DFT results

- tetragonal Sr<sub>4</sub>TeSe<sub>3</sub> (space group P4/mmm, No. 123): DFT (PBEsol) Debye temperature from elastic wave velocities 249.1 K
- Hf3ZrCN3 (space group Pm-3m): DFT-LDA Poisson's ratio (Voigt–Reuss–Hill average) 0.232, polycrystalline longitudinal sound velocity 6.670 km s⁻¹, transverse wave speed c<sub>T</sub> in a polycrystalline solid 3.939 km s⁻¹, Debye temperature from elastic wave velocities 576.7 K
- tetragonal ScMgPt<sub>2</sub>Al (space group I-4m2, No. 119): optPBE-vdW E<sub>f</sub> -0.90 eV per atom
- orthorhombic InGa<sub>3</sub>As<sub>2</sub>Sb<sub>2</sub> (space group Amm2, No. 38): AM05 E<sub>f</sub> -0.18 eV per atom
- monoclinic Mo<sub>2</sub>S<sub>2</sub>SeTe (space group Cm, No. 8), -2% isotropic strain within the (100) plane: rVV10 (remark: without LO-TO splitting) highest Γ-point phonon frequency 411 1/cm
- tetragonal TaZnPtNi (space group I-4m2, No. 119): HSE06 hybrid DFT (remark: doubtful: it includes the strain energy of another functional's geometry) E<sub>f</sub> -0.38 eV per atom
- D019 Fe<sub>3</sub>Ga, -1.6% isotropic strain within the (10-10) plane: HSE06 hybrid DFT (remark: doubtful) cell volume per atom 12.8 A^3/atom; vs observed: unstrained Fe3Ga (Pm-3m): volume 12.67 Å³/atom (diffraction)
- CuCNTe (space group R3m): WC calculated minimum direct band gap 1.860 eV